| compound | symmetry | case | functional | remark | maximum atom-resolved spin moment [μB] | measured |
|---|---|---|---|---|---|---|
| Al₇P₃As₂Sb₂ | R3m | neutral vacancy on the antimony sublattice (VSb) (site 1 of 2), 56 atoms/cell | SCAN | - | 0.073 | - |
| ordered Hf₀.₅Ti₀.₅O₂ | P2₁/m | neutral vacancy on the hafnium sublattice (VHf), 24 atoms/cell | PBE | doubtful | 0.738 | - |
| rhombohedral CrBr₃ | - | nanosheet, 3 layers thick | LDA | - | 3.229 | - |
| CoNiBr₄ | C2/m | nanosheet, 1L | LDA | - | 2.275 | - |
| ordered Ge₀.₉Si₀.₁ | Cm | neutral vacancy on the germanium sublattice (VGe) (site 6 of 9), 30 atoms/cell | LDA | - | 0.000 | - |
| H2FeO2 | P-3m1 | sheet, 1 layer | LDA+U | doubtful: the run may have ended in a false, metastable or unconverged electronic or spin state | 3.533 | - |
| β-Zr₂N₂S | - | neutral zirconium self-interstitial (Zrᵢ), 40 atoms/cell | LDA | - | 0.000 | - |
| Bi₂Sb₂S₃Te₃ | - | titanium atom occupying an antimony lattice site (TiSb) (6-fold site) in a sheet, substituted fraction x = 1/4 | WC | - | 0.577 | - |
| ZrSi₅N₈ | I4̄ | vanadium atom occupying a silicon lattice site (site 1 of 2), substituted fraction x = 1/10 | PBE | - | 0.870 | - |
| MoWIr₂O₈ | P1̄ | - | PBEsol | doubtful | 0.991 | - |
| beta-Mn₂V₂O₇ | C2/m | (110) surface plane, slab thickness = 5.1 Å | PBE | - | 3.904 | - |
| α-Fe | - | (001) surface plane, slab thickness = 9.9 Å | PBE | - | 2.928 | - |
| TiIrBr₆ | C2 | nanosheet, 1L | PBE+D3(BJ) | - | 0.840 | - |
| MnCdV₂O₇ | C2 | - | r²SCANh | not the ground state | 3.835 | - |
| TiCrCl6 | - | sheet | HSE06 | - | 3.021 | - |
| layered Li₂MnO₃ | C2/m | - | LDA | - | 2.574 | ordered moment = 2.296 μB (single crystal, for Mn, 10 K, single-crystal neutron diffraction) |
| CsRbPdCl6 | F-43m | neutral Rb vacancy, 36-atom cell | LDA | - | 0.048 | - |
| Mn₂VPO₇ | Cm | - | PBEsol+U | - | 4.544 | - |
| Mg₂CoZnO₄ | Pmm2 | - | PBE | - | 2.529 | - |
| Zr3N4 | Fd-3m | Al substituting for Zr (4-fold site), 16.7% Al | PBE | - | 0.115 | - |
| VMoO₅ | P4/n | nanosheet, 2 layers thick | HSE06 | - | 0.684 | - |
| Sc₄YN₅ | C2/m | neutral vacancy on the scandium sublattice (VSc) (site 2 of 2), 50 atoms/cell | PBE | - | 0.160 | - |
| Ga₂Al₂SiO₈ | Cm | zinc atom occupying an aluminum lattice site (ZnAl) (6-fold site), substituted fraction x = 1/4 | PBEsol+D3(BJ) | - | 0.195 | - |
| EuB₆ | Pm3̄m | (110) surface plane, slab thickness = 8.8 Å | PBEsol | - | 6.641 | - |